Computed values

monoclinic HfSi₃O₈ [C2/m, no. 12]; B3LYP; computed bandgap 5.6 eV
1T-tantalum(IV) sulfide, -1.2% biaxial strain parallel to (0001); HSE06+D3(BJ); computed bandgap 0.0 eV
rhombohedral YInS₂ [R-3m, no. 166]; LDA; computed bandgap 1.0 eV
tetragonal ordered Ga₀.₈Al₀.₂P [I-4, no. 82]; LDA; computed bandgap 1.4 eV
PbSiAs2 [I-42d]; AM05; computed bandgap 0.0 eV
tetragonal AgCdAsS₄ [I-4, no. 82]; evGW0@r2SCAN; computed bandgap 2.8 eV
Al4CO4 [Cmc21]; LMBJ; computed bandgap 5.7 eV
tetragonal Li₂MgGeSe₄ [I-4, no. 82]; B3PW91; computed bandgap 3.4 eV
tetragonal HfTaNb₂N₄ [P4mm, no. 99]; LDA; computed bandgap 0.0 eV
orthorhombic ordered In₀.₅Al₀.₅N [Pmn2₁, no. 31], +1.6% [010] uniaxial strain; r2SCAN; computed bandgap 1.4 eV; vs measured: In0.5Al0.5N (alloy, wurtzite, P63mc): optical gap = 2.56 eV (film, sputtered on sapphire, degenerate n-type 10^20-10^21 cm-3, Burstein-Moss shifted)
ZrSiO4 [I41/amd], +2% biaxial strain in the (110) plane, other dimensions held; mBJ; computed bandgap 5.4 eV; vs measured: unstrained ZrSiO4 (body-centred tetragonal, I41/amd): band gap = 6.5 eV (approximate experimental value)
monoclinic InGaAlAs₃ [Cm, no. 8]; EV93; computed bandgap 1.1 eV
L10 manganese aluminum, +1% axial strain along [100] at fixed cross-section; r2SCAN+SOC; computed bandgap 0.0 eV
1T-NbTe2 [P-3m1], -1.5% uniaxial strain along [1-100]; PBEsol+DMFT; computed bandgap 0.0 eV; vs measured: unstrained NbTe2 (phase not stated): band gap = 0 eV (metallic, no gap)
orthorhombic Sr₂SnO₄ (strontium orthostannate) [Cmce, no. 64], -3% biaxial strain parallel to (100); PBEsol+D3(BJ); computed bandgap 3.3 eV; vs measured: unstrained Sr2SnO4 (Cmce): optical gap = 4.6 eV (roughly, at an unstated temperature, by optical absorption)
triclinic CaZn₃Bi₂N₆ [P1, no. 1]; HSE06; computed bandgap 0.6 eV
rhombohedral ordered AlP₀.₅Sb₀.₅ [R3m, no. 160], -1.2% biaxial strain parallel to (0001); LDA; computed bandgap 0.3 eV
cubic ZrPtPdMg [F-43m, no. 216]; HSE03; computed bandgap 0.0 eV
HfSn4S3Se7 [P3m1]; HSE06+D3(BJ); computed bandgap 0.9 eV
rhombohedral ordered MgSi₀.₅Ge₀.₅Se₃ [R3, no. 146]; vdW-DF-cx (remark: doubtful: the gap is so narrow that the bands may be crossed or inverted); computed bandgap 0.1 eV
triclinic CuSeO₃ (copper(II) selenite) [P-1, no. 2], pressure: 6 GPa; evGW0@r2SCAN (remark: not the ground state); computed bandgap 3.5 eV; vs measured: CuSeO3 (phase not stated) at ambient pressure: band gap = 3.9 eV
tetragonal KCsO [P4/nmm, no. 129]; HSE06; computed bandgap 2.3 eV
monoclinic ordered In₀.₂₅Al₀.₇₅As₀.₅Sb₀.₅ [Pm, no. 6]; LMBJ; computed bandgap 1.2 eV
rhombohedral Ca₂BiBr [R-3m, no. 166], +2% [0001] uniaxial strain; HSE06; computed bandgap 1.1 eV
Ba2IrNiO6 [Fm-3m], +2% biaxial strain in the (001) plane; HSE06; computed bandgap 1.6 eV
tetragonal CaMg₃La₂ [P4/mmm, no. 123]; PBEsol; computed bandgap 0.0 eV
tetragonal Li₂ZnAsS₄ [I-42m, no. 121]; HSE06; computed bandgap 0.0 eV
tetragonal NbRh₄Al₅ [P4/mmm, no. 123], at the lattice parameters of NbNi₄Al₅; LDA; computed bandgap 0.0 eV
trigonal Pb₆GeSn₅ [P3m1, no. 156]; PBEsol; computed bandgap 0.0 eV
tetragonal ordered Cs₀.₅Rb₀.₅ZnBi [P4mm, no. 99]; HSE06; computed bandgap 0.0 eV
rhombohedral In₂B₂P₃As [R3m, no. 160]; PBEsol; computed bandgap 0.0 eV
orthorhombic Cs₃Au₂Br [Immm, no. 71]; r2SCANh; computed bandgap 3.4 eV